Simulation summary

We ran OFR2 on L12 FePt₃ (remark: in its own antiferromagnetic order) and found that its magnetic moment is 0.00 μB per atom. When Fe0.25Pt0.75 (alloy, Fm-3m) is measured, the saturation moment per atom is 0.94 μB (4.2 K, magnetization).

We ran r2SCANh on tetragonal potassium azide and found that its formation energy is -0.16 eV per atom. In experiments on KN3 (I4/mcm), the formation enthalpy is -1.7 kJ/mol (298 K, tabulated standard enthalpy of formation).

We ran DD-RSH-CAM with spin-orbit coupling on tetragonal trizinc diphosphide (geometry: r2SCAN) and found that its calculated least direct gap is 1.37 eV. Experiment gives it a band gap of 1.5 eV (tetragonal, direct).

When manganese metagermanate (MnGeO₃) (Pbca) is calculated with optB86b-vdW, the lattice constant a is 5.474 Å, the lattice constant b is 19.380 Å and the lattice constant c is 9.241 Å. As measured, it has a = 5.437, b = 19.245, c = 9.228 Å (diffraction, on the paper's own axes).

When Cs₅P₅Se₁₂ (P4̄) (geometry: r2SCAN-rVV10) is calculated with G0W0 from HSE06, the calculated least direct gap is 3.19 eV. Experiment gives Cs5P5Se12 (P-4) an optical gap of 2.17 eV (approximate absorption edge).

We ran r2SCANh on strontiofluorite (strontium difluoride) and found that its calculated least direct gap is 8.74 eV.

When alpha-potassium hydrogen fluoride (I4/mcm) is calculated with DFT (PBEsol) (remark: the highest of several in any direction), the LO phonon at Γ is 1860 cm⁻¹.

When caesium tetrachloromercurate (Cs₂HgCl₄) (Pnma) is calculated with rVV10, the calculated least direct gap is 2.55 eV.

We ran DD-r2SCANH with spin-orbit coupling on M'-yttrium orthotantalate (geometry: r2SCAN) and found that its calculated band gap is 6.63 eV. In the lab, it shows an optical gap of 5.1 eV (at an unstated temperature, from absorption and luminescence, on a powder).

When CsHoZnTe₃ (Cmcm) is calculated with r2SCAN0 (remark: 4f levels left out), the calculated band gap is 3.04 eV. In the lab, it shows a band gap of 2.12 eV (orthorhombic, approximate).

When D022 niobium trialuminide is calculated with r2SCAN+rVV10, the formation energy is -0.48 eV per atom.

When trirutile-type magnesium ditantalate is calculated with revPBE+D3, the lattice constant a is 4.741 Å and the lattice constant c is 9.217 Å. In experiments on it, a = 4.714, c = 9.204 Å (300 K, powder X-ray diffraction).

When xenotime-type lutetium(III) phosphate is calculated with BLYP, the formation energy is -3.01 eV per atom. In experiments on LuPO4 (I41/amd), the formation enthalpy is -1956 kJ/mol (powder, 298.15 K, oxide-melt solution calorimetry).

When yttrium monoaluminate (YAlO₃) (Pnma) is calculated with optB86b-vdW, the isotropic shear modulus is 120 GPa, the isotropic Young's modulus is 299 GPa, the isotropic Poisson's ratio is 0.248, the elastic constant C11 is 300 GPa, the elastic constant C12 is 127 GPa and the elastic constant C13 is 122 GPa.

When corundum-type Mg₄Ta₂O₉ (P3̄c1) is calculated with DFT-LDA, the static dielectric constant is 12.0. Measurements on Mg4Ta2O9 (P-3c1) find a static permittivity of 14 (ceramic, at microwave frequency).

We ran rev-vdW-DF2 on BaSnS₂ (P2₁/c) and found that its calculated least direct gap is 1.78 eV. Experiment gives it a band gap of 2.4 eV (monoclinic).

When dimagnesium plumbide (Mg₂Pb) (Fm3̄m) is calculated with AM05, the volume is 26.8 Å³ per atom. When it is measured, the volume is 26.62 Å³/atom (diffraction).

When NiPS3 (C2/m) is calculated with HSEsol, the calculated band gap is 2.87 eV. Measurements on NiPS3 (C2/m) find an optical gap of 1.6 eV (monoclinic).

When K2Sn2S5 (C2/c) is calculated with revPBE, the volume is 29.5 Å³ per atom.

When zinc blende aluminum monophosphide (geometry: r2SCAN) is calculated with QSGW, the calculated least direct gap is 4.70 eV. In the lab, AlP (F-43m) shows a smallest direct gap of 3.62 eV (zincblende, 300 K, excitonic gap, photoluminescence).

We ran r2SCAN meta-GGA on KY(TeO₃)₂ (Pnma) and found that its volume is 17.6 Å³ per atom. Measurements on KY(TeO3)2 (Pnma) find a volume of 17.39 Å³/atom (298 K, diffraction).

When iridarsenite (iridium diarsenide) (P2₁/c) is calculated with revTPSS, the formation energy is -0.44 eV per atom.

We ran vdW-DF-cx on tetragonal zircon BiVO4 (I41/amd) and found that its elastic constant C33 is 276 GPa, its elastic constant C44 is 35.8 GPa and its elastic constant C66 is 8.8 GPa.

When cobalt dibromide (CoBr₂) (P3̄m1) is calculated with DFT-LDA, the bulk modulus is 32 GPa. As measured, it has a bulk modulus of 24.9 GPa.

We ran vdW-DF3-opt2 on IrSb3 (Im-3) and found that its volume is 25.6 Å³ per atom. Measurements on IrSb3 (Im-3) find a volume of 24.73 Å³/atom (diffraction).

We ran G0W0 from r2SCAN, plus r2SCAN's shift by spin-orbit coupling on Cs2Hg6S7 (P42nm) (on the r2SCAN+rVV10 structure) and found that its calculated least direct gap is 1.72 eV. Experiment gives it a band gap of 1.63 eV (single crystal, direct, undoped).

We ran rVV10 on triphylite (lithium ferrophosphate) and found that its lattice constant a is 10.368 Å, its lattice constant b is 6.036 Å and its lattice constant c is 4.719 Å. Experimentally, it has a = 4.695, b = 10.319, c = 6.003 Å (olivine, powder, 300 K, Pbnm setting, X-ray diffraction, on the paper's own axes).

We ran r2SCAN+rVV10 on 1T-ZrS2 (P-3m1) and found that its static dielectric constant is 30.0. Measurements on ZrS2 (P-3m1) find a static permittivity of 34.5 (CdI2 type, in the basal plane, 298 K, infrared reflectance).

When BaCuSF (P4/nmm) (on the r2SCAN structure) is calculated with CAM-B3LYP, the calculated band gap is 5.64 eV. Measurements on it find a band gap of 3.2 eV (optical measurement).

We ran r2SCAN+rVV10 on pyrope (Mg₃Al₂Si₃O₁₂) and found that its volume is 9.3 Å³ per atom. Experiment gives it a volume of 9.40 Å³/atom (diffraction).

We ran vdW-DF-cx on LiH (Fm-3m) and found that its TO phonon at Γ is 599 cm⁻¹. When LiH (Fm-3m) is measured, the zone-centre TO phonon is 584 cm⁻¹ (table mostly at 300 K).

We ran PBE+D3 on Ni (Fm-3m) and found that its elastic constant C33 is 307 GPa, its elastic constant C44 is 149 GPa and its elastic constant C66 is 149 GPa. In the lab, it shows a C44 of 124 GPa (cubic, single crystal, 298 K, adiabatic).